Calculated properties

crystal, space group, system, method, remark, result, experiment
TiAlCo₄, "F4̄3m, cubic", -, MACE-MPA-0 (machine-learned potential), without LO-TO splitting, highest optical phonon frequency at Γ 378 cm⁻¹, -
SiO₂, "Imma, orthorhombic", ε_biax = +0.8% in the (100) plane, Tersoff (force field), without LO-TO splitting, highest optical phonon frequency at Γ 1228 cm⁻¹, unstrained SiO2 (P42/mnm): highest zone-centre phonon = 966.2 cm⁻¹ (Raman)
SrCaHfIrO₆, "I4̄, tetragonal", "+2.25% [100] uniaxial strain, lateral dimensions fixed", GGA-PBEsol, -, net magnetization 0.08 μ_B/atom, -
TaN, "P6̄2m, hexagonal", -, GGA-PBE, -, lattice parameter a 5.231 Å; lattice parameter c 2.924 Å; crystal density 14.02 g/cm^3; mean distance to the closest neighbouring atom 2.094 Å, "a = 5.185, c = 2.908 Å (ε, hexagonal, powder, Debye-Scherrer X-ray diffraction), density = 14.3 g/cm³ (ε, hexagonal)"
Fe₃NiB₄, "Imm2, orthorhombic", -2% strain applied along the [001] axis, GGA-PBEsol, -, mean density of states in a window of roughly ±0.2 eV centred on E_F 0.552 states/eV per atom; electron spin polarization in an energy window around E_F -55.96 %; largest on-site spin moment 1.329 Bohr magnetons; E(ε) − E(0) 4.536 meV atom⁻¹; uniaxial stress σ (positive in tension) -9.336 GPa, -
GeSi₁₁, "Pmm2, orthorhombic", +2% strain applied along the [010] axis, Tersoff (force field), -, average volume per atom 20.4 Å^3/atom, -
rock salt HfC, "Fm3̄m, cubic", -, LDA, without LO-TO splitting, highest optical phonon frequency at Γ 460 cm⁻¹, -
Ni5Al3, Cmmm, "-3% biaxial strain in the (001) plane, other dimensions held", GGA-PBEsol, -, mean distance to the closest neighbouring atom 2.371 Å; minimum first-shell distance around Ni 2.338 Å; distance from nickel to the furthest atom in its first coordination sphere 2.831 Å, -
Ta2O5, Cmmm, -1% uniaxial strain along [010], GGA-PBE, -, distance from tantalum to the furthest atom in its first coordination sphere 2.205 Å; average strain perpendicular to the loading direction 0.285 %, -
WMoS₂Se₂, "P3m1, trigonal", "(0001) biaxial strain, ε_∥ = +1%, ε_⊥ = 0", LDA, -, directionally averaged hole effective mass (harmonic mean) 0.685 m₀, -
VSnS₄, -, "2D form, biaxially strained in plane by -0.75%", GGA-PBE, -, electron work function 6.03 eV, -
Ba2SrTi3O9, Pm, +1.6% biaxial strain in the (001) plane, GGA-PBE, -, electron effective mass m* 0.76 m₀, -
GeSi₃C₃Sn, "Cm, monoclinic", "+3% [100] uniaxial strain, lateral dimensions fixed", GGA-PBEsol, -, E(ε) − E(0) 10.92 meV atom⁻¹; uniaxial stress σ (positive in tension) 8.366 GPa, -
Sr3TiRuO7, I4mm, on the lattice of Sr3HfRuO7, GGA-PBE, -, calculated bandgap energy 0.00 eV, -
WNbSe₃Te, "P3m1, trigonal", -, LDA (VWN), -, mean density of states in a window of roughly ±0.2 eV centred on E_F 0.514 states/eV per atom, -
TiFe₂Co₂Ni₇, "P4̄m2, tetragonal", -, vdW-DF-cx, -, formation enthalpy -0.17 eV/atom, -
Ag₉InSbBi, "P3m1, trigonal", -, GGA-PBE, -, crystal density 9.809 g/cm^3; mean distance to the closest neighbouring atom 2.995 Å; lattice parameter a 6.093 Å; lattice parameter c 7.457 Å; average nearest-neighbor distance at the 12-coordinate Sb site 3.042 Å, -
Zr₃Ta₃Al₂C₄, "P3m1, trigonal", at the lattice parameters of Ti₃Ta₃Al₂C₄, r²SCAN, -, mean distance to the closest neighbouring atom 2.283 Å; average nearest-neighbor distance at the 3-coordinate Zr site 2.198 Å, -
BaSrTi2O6, Amm2, at 2 GPa, GGA-PBEsol, -, calculated bandgap energy 1.92 eV, "Ba0.5Sr0.5TiO3 (alloy, Pm-3m): optical gap = 3.05 eV (film, spin-coated at 5500 rpm on Si(100), annealed 850 C, reflectance Tauc plot)"
ScGaAl₂N₄, "Pm, monoclinic", -, HSE, -, calculated bandgap energy 4.54 eV, -
LuPb2VO6, P4/mmm, -, CHGNet 0.3.0 (machine-learned potential), without LO-TO splitting, highest optical phonon frequency at Γ 849 cm⁻¹, -
VN, "P6₃/mmc, hexagonal", ε_biax = -3% in the (0001) plane, r²SCAN, -, softest optical mode frequency at q = 0 (negative if unstable) 302.3 cm⁻¹, -
MgZnSeTe, "Pmm2, orthorhombic", ε_biax = +1.5% in the (001) plane, r²SCAN, -, average volume per atom 27.9 Å^3/atom, -
Na₉Sn₄, "Cmcm, orthorhombic", -, PET-OMat-S (machine-learned potential), -, average volume per atom 28.9 Å^3/atom, volume = 28.99 Å³/atom (diffraction)